{"compound": "(10-10) CoCu surface", "space_group": "P63/mmc, No. 194", "system": "film 8.5 angstroms in thickness", "method": "RPBE", "electronic density of states near the Fermi level (within about 0.2 eV) [states/eV per atom]": 0.912, "spin polarisation in the vicinity of the Fermi level [%]": -64.93, "largest atomic spin magnetic moment [μ_B]": 1.681}
{"compound": "SiGe2N4", "space_group": "I-42d, No. 122", "method": "PET-OMAD-S+D3(BJ) (machine-learned potential)", "ΔE_mix vs. I-43d Si3N4 and I-43d Ge3N4 [meV/atom]": -4.483}
{"compound": "MnFeC2O6", "space_group": "R-3", "system": "B substituting for C, 1 in 8", "method": "LDA+U", "remark": "not the ground state", "M_tot per cell [μ_B]": 37, "largest atomic spin magnetic moment [μ_B]": 4.650}
{"compound": "ordered Mg0.5Zn0.5S0.5Se0.5", "space_group": "P3m1, No. 156", "system": "neutral native Mg interstitial (Mg(i)), vs. pure elements, 48 atoms/cell", "method": "vdW-DF-cx", "remark": "doubtful: it includes the strain energy of another functional's geometry", "formation enthalpy [eV]": 1.37}
{"compound": "Be3CuO4", "space_group": "Amm2, No. 38", "method": "DFT-PBE", "length of lattice vector a [Å]": 2.753, "unit-cell parameter b [Å]": 6.713, "cell length c [Å]": 7.325}
{"compound": "Ta3WMo2", "space_group": "Amm2, No. 38", "system": "Ag incorporated on the Mo sublattice (Ag(Mo)) (14-fold site), 25% Ag doping", "method": "DFT (r2SCAN)", "electronic density of states near the Fermi level (within about 0.4 eV) [states/eV per atom]": 0.759}
{"compound": "vacancy-ordered double perovskite rubidium hexachloropalladate", "space_group": "Fm-3m, No. 225", "system": "Ba incorporated on the Rb sublattice (Ba(Rb)), 1 in every 8 substituted", "method": "DFT (r2SCAN)", "length of lattice vector a [Å]": 9.867, "average distance from the impurity site to the 12 nearest atoms [Å]": 3.389, "ΔV/V (per-atom volumes) [%]": -2.201}
{"compound": "ordered In0.5Ga0.5Se", "space_group": "P-3m1, No. 164", "system": "sheet, 3 layers thick", "method": "r²SCAN+D3(BJ)", "calculated electronic band gap [eV]": 1.29}
{"compound": "SnSiC2", "space_group": "R3m", "system": "Al substituting for Si, 1 in 7", "method": "DFT-PBEsol", "remark": "doubtful: it includes the strain energy of another functional's geometry", "ΔE_sub [eV]": 0.74}
{"compound": "CsRbAgInCl6", "space_group": "F-43m, No. 216", "method": "DFT-PBE", "electron effective mass [m₀]": 0.27}
{"compound": "TiCrC2", "space_group": "R-3m, No. 166", "system": "neutral Ti-on-Cr antisite (Ti(Cr)), 28 atoms per supercell", "method": "DFT-PBEsol", "mean radial displacement of the defect's first coordination shell (positive outward) [Å]": 0.041, "maximum host-atom displacement [Å]": 0.042}
{"compound": "NbWMoS6", "space_group": "Cm, No. 8", "method": "PBE+D3(BJ)", "mean layer spacing [Å]": 5.869}
{"compound": "HfGeSi2O8", "space_group": "I-4m2, No. 119", "method": "DFT-PBE", "calculated electronic band gap [eV]": 1.31}
{"compound": "(010) scandium(III) sulfide surface", "space_group": "C2/m, No. 12", "system": "film 5.5 angstroms in thickness", "method": "vdW-DF-cx", "E_vac − E_VBM [eV]": 5.10}
{"compound": "zinc-blende gallium nitride", "method": "DFT-PBE", "volume [Å³/atom]": 11.8, "lab value": "GaN (P63mc): volume = 11.52 Å³/atom (diffraction)"}
{"compound": "(100) GeSc2SeTe3 surface", "space_group": "Imm2, No. 44", "system": "film 8.6 angstroms in thickness", "method": "DFT-PBEsol", "E_vac − E_VBM [eV]": 4.62}
{"compound": "Sn2STe", "space_group": "R-3m", "system": "Se substituting for S, 1 in 7", "method": "DFT-PBEsol", "calculated energy gap between occupied and unoccupied states [eV]": 0.000}
{"compound": "(11-20) ordered Ga0.4Al0.6As0.2Sb0.8 surface", "space_group": "R3m, No. 160", "system": "film 6.4 angstroms in thickness", "method": "DFT-PBEsol", "mean nearest-neighbor separation [Å]": 2.596, "slab thickness between the outermost nuclei [Å]": 4.934, "minimum interatomic distance [Å]": 2.430}
{"compound": "Zr4Al2CN", "space_group": "P-3m1, No. 164", "system": "H incorporated on the C sublattice (H(C)), 1 in every 4 substituted", "method": "DFT-PBEsol", "length of lattice vector a [Å]": 3.248, "cell length c [Å]": 14.40, "average distance from the impurity site to the 6 nearest atoms [Å]": 2.353, "ΔV/V (per-atom volumes) [%]": -0.698}
{"compound": "WTiO4", "space_group": "Cmmm", "system": "(010) surface, 3.4 Å film", "method": "optB88-vdW", "workfunction [eV]": 4.94}
{"compound": "(001) Zr2TiN3 surface", "space_group": "I4/mmm, No. 139", "system": "film 6.8 angstroms in thickness", "method": "r²SCAN+rVV10", "electronic density of states near the Fermi level (within about 0.2 eV) [states/eV per atom]": 0.422}
{"compound": "Ti3Cu2Al", "space_group": "Pmmn", "system": "(010) surface, 16.7 Å film", "method": "DFT (LDA)", "mean nearest-neighbor separation [Å]": 2.550, "slab thickness between the outermost nuclei [Å]": 15.39, "minimum interatomic distance [Å]": 2.429}
{"compound": "ilmenite-type MgGeO3", "space_group": "R-3", "system": "(11-20) surface, 9.8 Å film", "method": "DFT (LDA)", "E_vac − E_VBM [eV]": 7.26}
{"compound": "tetragonal tungsten disilicide", "method": "DFT-PBEsol", "remark": "doubtful: it includes the strain energy of another functional's geometry", "ΔE_f [eV atom⁻¹]": -0.44, "lab value": "formation enthalpy = -94.1 kJ/mol (298 K)"}
{"compound": "(11-20) IrCuAl3 surface", "space_group": "P3m1, No. 156", "system": "film 6.3 angstroms in thickness", "method": "DFT-PBE", "workfunction [eV]": 4.67}
{"compound": "(010) ordered Na0.5Li0.5AlO2 surface", "space_group": "C2/m, No. 12", "system": "film 5.7 angstroms in thickness", "method": "HSE06@PBE", "E_vac − E_VBM [eV]": 6.87}
{"compound": "Al2GaAs3", "space_group": "P3m1", "system": "(11-20) surface, 4.0 Å film", "method": "DFT-PBEsol", "E_vac − E_VBM [eV]": 5.52}
{"compound": "Cs4Sn3PbI12", "space_group": "I4/m, No. 87", "method": "DFT-PBE", "ΔE_mix vs. P4/mbm CsSnI3 and P4/mbm CsPbI3 [meV/atom]": 0.547, "hole effective mass (harmonic mean over directions) [m₀]": 0.131}
{"compound": "AlBNAs", "space_group": "R3m, No. 160", "method": "HSE06@PBE", "calculated minimum direct band gap [eV]": 1.400}
{"compound": "SnBiSbTe4", "space_group": "R3m", "system": "sheet, 2 layers", "method": "HSE03", "remark": "doubtful", "E_vac − E_VBM [eV]": 4.99}
{"compound": "SnTiO4", "space_group": "Pmmm, No. 47", "method": "DFT-PBEsol", "bulk modulus K [GPa]": 209}
{"compound": "gallium phosphide", "space_group": "R-3m, No. 166", "system": "neutral P-site vacancy (V(P)), +0.75% biaxial (0001) strain, 28-atom supercell, P-rich conditions", "method": "PET-OMat-S (machine-learned potential)", "formation enthalpy [eV]": 2.33}